K3RbLi2Bi2 (Pm) | HISS | theoretical band gap E_g 1.02 eV
tetradymite (Bi2Te2S) (R-3m), -2% uniaxial strain along [11-20] | DD-r²SCANH+SOC | theoretical band gap E_g 0.21 eV [observed: unstrained Bi2Te2S (R-3m): band gap = 0.22 eV (polycrystal, from the Seebeck coefficient against temperature)]
Nb8NiRu3 (C2/m) | SG4 | theoretical band gap E_g 0.00 eV
Cs4Au2BiSb (Amm2, No. 38) | r²SCAN50 | theoretical band gap E_g 3.49 eV
RbCuO2 (Cmcm, No. 63), on the lattice of CsCuO2 | MS2 | theoretical band gap E_g 1.51 eV
KLiSn2Br6 (R3, No. 146) | DD-RSH-CAM | theoretical band gap E_g 4.02 eV
MgPt3O8 (R-3m, No. 166) | rVV10 | theoretical band gap E_g 0.00 eV
Bi2Si2O7 (C2/m, No. 12) | PBEsol+D3(BJ) | theoretical band gap E_g 2.33 eV
Na3Sr3P2Sb (P-62m, No. 189) | DD-RSH-CAM | theoretical band gap E_g 1.56 eV
ordered Sn0.125Si0.875 (Cm, No. 8), -1.6% biaxial strain in the (001) plane | B3PW91 | theoretical band gap E_g 1.11 eV
CaMgAu2Ga (I-4m2, No. 119) | HSE06 hybrid DFT | theoretical band gap E_g 0.00 eV
Ba2S3 (P-1) | TM | theoretical band gap E_g 1.82 eV
SrC2 (strontium carbide) (C2/m, No. 12), on the lattice of CaC2 | evGW0@PBEsol | theoretical band gap E_g 3.56 eV
ordered PbSi0.25Ge0.75 (P3m1, No. 156) | DFT (PBEsol) | theoretical band gap E_g 0.00 eV
WGeSi (I4mm, No. 107) | DFT (PBEsol) | theoretical band gap E_g 0.00 eV
Cd2ZnSeTe2 (I-4m2, No. 119) | HSE06 hybrid DFT | theoretical band gap E_g 1.48 eV
SrNaN (Cmcm, No. 63) | HSE06 hybrid DFT | theoretical band gap E_g 0.20 eV
ordered AlP0.75As0.25 (R3m, No. 160), at 4 GPa | DD-RSH-CAM | theoretical band gap E_g 2.09 eV
TiNbMoPt (F-43m, No. 216) | HSE06 hybrid DFT | theoretical band gap E_g 0.00 eV
InGa3P3As (Amm2, No. 38), +0.5% uniaxial strain along [001] | B1WC | theoretical band gap E_g 1.76 eV
GaIn2AlN4 (Cmmm, No. 65) | HSE06 hybrid DFT | theoretical band gap E_g 1.77 eV
Au2CdSiSe4 (I-42m, No. 121) | HSE06 hybrid DFT | theoretical band gap E_g 0.43 eV
ZrTiTe4 (C2/m), at 2 GPa | r²SCAN+D3(BJ) | theoretical band gap E_g 0.00 eV
InBiCl6 (P312, No. 149) | HSE06+D3 | theoretical band gap E_g 4.54 eV